DFT results

PBE predicts that Ti2TaNbMo4 in P21/m (2 + 2 superlattice) has an atomic volume of 16.4 A^3/atom.
MACE-MPA-0 (machine-learned potential) predicts that Ga3AlN2P2 in Cm has an atomic volume of 15.7 A^3/atom.
MACE-MPA-0 (machine-learned potential) predicts that ordered Ge0.5Sn0.5O2 in P2_1/m (remark: doubtful) has an atomic volume of 12.6 A^3/atom.
PBE predicts that LiNaSb2Se4 in Pmm2 (periodic 3/3 multilayer) has an atomic volume of 25.1 A^3/atom.
PBEsol predicts that NbTaV2O8 in P-4m2 (periodic 2/2 multilayer) has an atomic volume of 12.0 A^3/atom.
PBE gives Zn3Hg2CdS6 in Cm an atomic volume of 23.3 A^3/atom.
MACE-MPA-0 (machine-learned potential) gives GaInNAs in P3m1 an atomic volume of 19.5 A^3/atom.
PBEsol predicts that MnP-type palladium monogermanide has an atomic volume of 16.3 A^3/atom. Experimentally, it has a volume of 15.75 Å³/atom (diffraction).
MACE-MPA-0+D3(BJ) (machine-learned potential) predicts that Al2In2AsSb3 in Pmm2 has an atomic volume of 30.0 A^3/atom.
SevenNet-0 (machine-learned potential) predicts that Co2FeZn in P4/mmm has an atomic volume of 11.6 A^3/atom.
PBE predicts that ordered Al0.5Ga0.5N in P3m1 (periodic 2/2 multilayer) has an atomic volume of 11.2 A^3/atom.
r2SCAN gives CrTiN2 in P4/mmm (periodic 1/1 multilayer) an atomic volume of 9.3 A^3/atom.
PET-OMat-S (machine-learned potential) predicts that Ga3SbPAs in Pm (periodic 2/2 multilayer) has an atomic volume of 24.7 A^3/atom.
GFN1-xTB (tight binding) gives In4P2SbAs in Pmm2 (periodic 1/1 multilayer) an atomic volume of 28.6 A^3/atom.
AM05 predicts that Ti2Hf2CN in I-4m2 (periodic 1/1 multilayer) has an atomic volume of 14.2 A^3/atom.
PET-OMat-S (machine-learned potential) gives ordered AlP0.5Sb0.5 in R3m an atomic volume of 25.3 A^3/atom.